{"compound": "BaSrSnPbO6", "space_group": "Pmm2", "method": "DFT (PBE)", "calculated bandgap [eV]": 0.00}
{"compound": "chalcopyrite CdSiAs2", "space_group": "I-42d", "system": "+4.5% biaxial strain in the (001) plane", "method": "PBE+D3(BJ)", "calculated bandgap [eV]": 0.18, "experiment": "unstrained CdSiAs2 (I-42d): band gap 1.6 eV"}
{"compound": "Zn5S4Se", "space_group": "R3m", "system": "+2% axial strain in the [0001] direction", "method": "PBE+D3", "calculated bandgap [eV]": 1.80}
{"compound": "Ga2TeSe", "space_group": "R3m", "method": "GW (G0W0 from PBE)", "calculated bandgap [eV]": 0.80, "experiment": "GaTe0.5Se0.5 (alloy, monoclinic, C2/m): band gap 1.8 eV (nanostructure, photoluminescence)"}